First-principles data

At the HSE level, Ga₂NiHf₆ (P-62m) (remark: without LO-TO splitting) shows a highest zone-center phonon frequency of 219 cm⁻¹.
According to GGA-PBEsol, LiYTe2 (P-3m1) has an elastic Debye temperature of 235.8 K.
According to MACE-MPA-0 (machine-learned potential), BiLaBa₂O₆ (R-3) has a volume of 17.6 Å³ per atom.
At the PET-OMat-S (machine-learned potential) level, InLa₃Mg₂ (Cmmm) (remark: without LO-TO splitting) shows a highest zone-center phonon frequency of 189 cm⁻¹.
According to r²SCAN, InBr (Fm-3m) has a volume of 36.4 Å³ per atom. In the lab, InBr (Cmcm) shows a volume of 32.67 Å³/atom (diffraction).
At the PBEsol+DMFT level, α-IrV (Cmmm) shows a largest lasting moment of a d shell in the paramagnet of 0.295 μB, a largest instantaneous moment of a d shell of 1.839 μB and a mass enhancement of the quasiparticles of 1.336.
According to MACE-MPA-0 (machine-learned potential), Hf₂Lu₂O₅Se₂ (I4/mmm) has a volume of 16.9 Å³ per atom.
At the DD-RSH-CAM level, Sc₂Rb₂F₄Br₃Cl (I4mm) (-4.5% biaxial strain in the (001) plane) shows a computed band gap of 7.58 eV.
At the GGA-PBEsol level, Sn₂Al₄Ca₃ (P-62m) shows a volume of 23.2 Å³ per atom.
According to HSE, CoTa₄Si (I422) has a density of states within about 0.4 eV of the Fermi level of 0.639 states/eV per atom, a highest zone-centre vibration of the computed cell of 435.1 cm⁻¹ and an energy of mixing from Ta2Si and Ta2Co in the I4/mcm structure of -23.00 meV/atom.
According to GGA-PBEsol, Rh₂Zn (Fd-3m) (remark: without LO-TO splitting) has a highest zone-center phonon frequency of 377 cm⁻¹.
At the r²SCAN level, Au₂IrMg₃ (P4/mmm) shows a formation energy of -0.53 eV per atom.
According to LDA, HgNaSbS₄ (I-4) (remark: doubtful: it relaxed to a cell whose proportions differ from the given one's by over 8%) has a lowest optical phonon at the zone centre (negative if imaginary) of 47.71 cm⁻¹.
According to r²SCAN, tantalum disilicide (Fddd) has a volume of 14.6 Å³ per atom. Experiment gives TaSi2 (P6422) a volume of 14.47 Å³/atom (diffraction).
According to PET-OMat-S (machine-learned potential), In₄P₂AsSb (P3m1) (remark: without LO-TO splitting) has a highest zone-center phonon frequency of 295 cm⁻¹.
At the HSE level, PtIr₂Ti₃ (P4/mmm) (+2.4% biaxial strain in the (001) plane) shows a lowest optical phonon at the zone centre (negative if imaginary) of 52.78 cm⁻¹.
At the PET-OMat-S (machine-learned potential) level, Al₄N₃P (Pm) shows a volume of 12.7 Å³ per atom.
At the GGA-PBEsol level, Al₂PtRh (Cmmm) shows a formation energy of -1.01 eV per atom.
At the AM05 level, BiLaLi₂Te₄ (P2/m) shows a volume of 29.8 Å³ per atom.
At the r²SCAN level, Al4As3Sb (Pmm2) (at 3 GPa) (remark: without LO-TO splitting) shows a highest zone-center phonon frequency of 395 cm⁻¹.
According to r²SCAN+D3(BJ), Al5As4Sb (Imm2) has a computed band gap of 1.20 eV.
According to DD-r²SCANH, Al₃InSe₄ (P6₃mc) has a computed band gap of 2.20 eV.
According to GGA-PBEsol, Cu2ScAlS4 (I-42m) has a computed smallest direct gap of 1.534 eV.
At the HISS level, MnAgO₂ (C2/m) (+1% biaxial strain in the (100) plane) (remark: not the ground state) shows a net magnetic moment of 1.00 μB per atom.